First-principles data

crystal	space group	system	theory	result	observed
CeHI<sub>2</sub>	R3m	-	r²SCAN+D3(BJ)	E<sub>form</sub> -1.57 eV atom⁻¹	-
MnCdNi<sub>2</sub>	I4/mmm	-	HSE12s	electronic DOS in a window of about ±0.4 eV centered on the Fermi energy 0.226 states/eV per atom; largest local spin magnetic moment μ<sub>spin</sub> 4.445 μ_B	-
Lu<sub>6</sub>AsS<sub>4</sub>	Cmcm	-	r2SCAN meta-GGA	elastic Debye temperature θ<sub>D</sub> 273.4 K	-
body-centered cubic Ag	-	P = 2 GPa	PET-OMat-S (machine-learned potential)	cell volume per atom 17.5 A^3/atom	Ag (Fm-3m) at ambient pressure: volume = 16.87 Å³/atom (diffraction)